formula & space group & system & experiment & theory & remark & result \\
\hline
Co2RhNi2Al5 & Amm2 & - & - & DFT-r2SCAN & - & density of states within about 0.4 eV of the Fermi energy 0.461 states/eV per atom \\
NiCu$_4$Al$_5$ & P4/mmm, no. 123 & (101) surface plane, 11.6 Å thick film & - & DFT-HSE06 & - & work function 4.43 eV \\
Sc$_6$PtBi$_2$ & P31m, no. 157 & $\mathrm{Pt_{Bi}}$[0], 27-site supercell & - & DFT-HSE06 & - & density of states within about 0.4 eV of the Fermi energy 0.779 states/eV per atom \\
FePt$_2$Ni & I$\bar{4}$m2, no. 119 & - & - & r2SCAN+rVV10 & - & density of states within about 0.2 eV of the Fermi energy 0.767 states/eV per atom; ⟨v$_F$⟩ 3.190 10⁵ m/s; spin polarization near E$_F$ -56.73 %; maximum local spin moment 3.381 Bohr magnetons \\
molybdenum disilicide & Pnma, no. 62 & (001) surface plane, 8.4 Å thick film & - & DFT (LDA) & doubtful: it includes the strain energy of another functional's geometry & surface energy γ 3.02 J/m^2 \\
TaRuP & Pnma, no. 62 & $\mathrm{Cr_{Ru}}$, 1 of 8 replaced & - & OFR2 & doubtful: it includes the strain energy of another functional's geometry & ΔE$_{sub}$ 0.53 eV \\
Sc2Te3 & Fddd & - & - & MACE-MPA-0 (machine-learned potential) & - & ΔE$_f$ -1.26 eV/atom \\
La$_2$Pd$_2$PAsO$_2$ & P4mm, no. 99 & $\mathrm{Sn_{As}}$, 1 of 4 replaced & - & DFT-r2SCAN & - & lattice parameter a 4.193 Å; unit cell dimension c 8.496 Å; average bond length at the dopant site (4 nearest neighbors) 2.681 Å; change in average atomic volume 1.799 % \\
Ba$_2$Cd & I4/mmm, no. 139 & - & volume = 46.23 Å³/atom (diffraction) & DFT-PBEsol & - & volume 43.8 A^3/atom \\
Co$_3$CuAu$_5$In$_6$ & Cm, no. 8 & far configuration & - & HISS & doubtful & total magnetic moment per cell 11.99 Bohr magnetons \\
ZnHfN2 & I-42d & (110) surface, 6.6 Å film & - & DFT-HSE06 & - & surface energy γ 1.73 J/m^2 \\
calcium tungstate & C2/c, no. 15 & $\mathrm{Ta_{W}}$, 1 of 4 replaced & - & DFT (LDA) & - & total magnetic moment per cell 1 Bohr magnetons; maximum local spin moment 0.106 Bohr magnetons \\